Simulation summary

DFT-PBE gives a HfNbCN(112̄0) slab (R3m) (4.8 Å film) an E_vac − EF of 3.7 eV.
DFT-PBE predicts that a TiW₃Al₂C₂(112̄0) slab (P3m1) (7.5 Å film) has an E_vac − EF of 3.7 eV.
DFT-PBE gives a LaRu₃SiSb(112̄0) slab (P6̄m2) (8.6 Å film) an E_vac − EF of 4.0 eV.
rSCAN gives a PbTi₃(0001) slab (P6₃/mmc) (4.7 Å film) an E_vac − EF of 4.3 eV.
optB88-vdW predicts that a sheet of 1T-PtSe2 (P-3m1) (4 layers) has an E_vac − EF of 4.9 eV.
DFT-PBE gives a fcc Pd(001) slab (5.8 Å film) an E_vac − EF of 5.0 eV. As measured, Pd (fcc, Fm-3m) has a work function of 5.12 eV.
DFT (LDA) gives the (0001) surface of FeRu3 (P63/mmc) (4.2 Å film) (remark: doubtful) an E_vac − EF of 5.3 eV.
DFT-PBE gives the (100) surface of Ti2GeSi3 (C2) (6.4 Å film) an E_vac − EF of 4.2 eV.
DFT-PBEsol gives the (100) surface of IrO2 (P42/mnm) (13.5 Å film) an E_vac − EF of 6.1 eV.
PW91 predicts that the (110) surface of Ti2CN (P4/mmm) (6.4 Å film) has an E_vac − EF of 3.4 eV.
DFT-PBE gives the (10-10) surface of WN (P63mc) (10.0 Å film) an E_vac − EF of 4.7 eV. When WN (phase not stated) is measured, the work function is 5 eV.
DFT-r2SCAN predicts that the (110) surface of B2 MgLa (Pm-3m) (11.2 Å film) has an E_vac − EF of 3.1 eV.
r2SCAN+rVV10 predicts that an Ir₂P(111) slab (Fm3̄m) (6.5 Å film) has an E_vac − EF of 5.0 eV.
DFT-PBE predicts that a Ti₂NbN₃(010) slab (Immm) (6.5 Å film) has an E_vac − EF of 2.9 eV.
DFT (LDA) gives a 2D sheet of NbWTe₃S (remark: doubtful) an E_vac − EF of 4.9 eV.
DFT-PBE predicts that a film, in (101̄0) orientation, of LiAuSn (about 8 Å thick, with Sb for the outermost Sn) (remark: doubtful) has an E_vac − EF of 4.4 eV.
DFT-PBE gives a TaRuCoAl(110) slab (P4mm) (4.4 Å film) an E_vac − EF of 4.6 eV.
AM05 gives a Ta₂WSi₆(001) slab (C222) (6.5 Å film) an E_vac − EF of 3.9 eV.
TPSS gives sulfur-site arsenic in a sheet of GaS (under +1.2% of biaxial strain in its plane, 25% As) (remark: doubtful) an E_vac − EF of 5.7 eV.
AM05 gives a NbMo₂(101̄0) slab (P3̄m1) (7.9 Å film) (remark: doubtful: the cells may differ in a second way, such as a distortion that only some of them made, so their differences needn't come from the stated change) an E_vac − EF of 3.7 eV.
DFT-PBEsol predicts that a (010) film of NiSi2P3 (about 11 Å thick (on the ordered crystal's own axes), with Sb for the outermost P) has an E_vac − EF of 4.5 eV.
DFT (LDA) predicts that a ZnSnN₂(112̄0) slab (P6̄m2) (3.6 Å film) has an E_vac − EF of 4.7 eV. In experiments on ZnSnN2 (Pna21), the work function is 4.04 eV (film, (001) face, UPS).
vdW-DF-cx gives a 2D sheet of HfTe₂ (P3̄m1) (4 layers) an E_vac − EF of 4.9 eV.
DFT (LDA) gives a 2D sheet of NiTe (R3̄m) (2 layers) an E_vac − EF of 4.7 eV.